Calculated properties

At the DFT (r2SCAN) level, HgPb2TeO6 (Fm-3m) (remark: doubtful) shows a hole mass (harmonic mean over directions) of 0.536 m_e.
At the PET-OMat-S (machine-learned potential) level, AgCd (Fd-3m) (remark: without LO-TO splitting) shows a top optical phonon of 125 cm⁻¹.
At the DFT (PBEsol) level, GeSi5N8 (R-3m) (-1% biaxial strain in the (0001) plane) shows an energy relative to the unstrained cell of 4.354 meV/atom and a mean in-plane stress, positive in tension of -8.008 GPa.
At the DFT (PBE) level, a sheet of WMoO6 (-1.5% biaxial strain in its plane) shows a mean distance to the nearest neighbour of 1.794 Å, a height between the outermost atoms of 6.615 Å, a shortest distance from W to its first shell of neighbours of 1.691 Å and a longest distance from W to its first shell of neighbours of 1.924 Å.
According to PET-OMat-S+D3(BJ) (machine-learned potential), ScAgBr4 (P2/m) has an energy of formation of -1.48 eV per atom.
According to WC, Bi2O2Se (I4/mmm) (remark: without LO-TO splitting) has a top optical phonon of 444 cm⁻¹.
According to SevenNet-l3i5+D3(BJ) (machine-learned potential), gray As (R-3m) (-1.2% uniaxial strain along [1-100]) has an energy relative to the unstrained cell of 0.688 meV/atom and a uniaxial stress, positive in tension of -0.848 GPa.
According to DFT (PBE), double perovskite Ba2YTaO6 (Fm-3m) has a density of 6.900 g/cm³, a mean distance to the nearest neighbour of 2.234 Å, a lattice constant a of 8.511 Å and a mean distance from the Ta site to its 6 nearest neighbours of 2.010 Å. Measurements on it find a = 8.423 Å (powder, X-ray diffraction).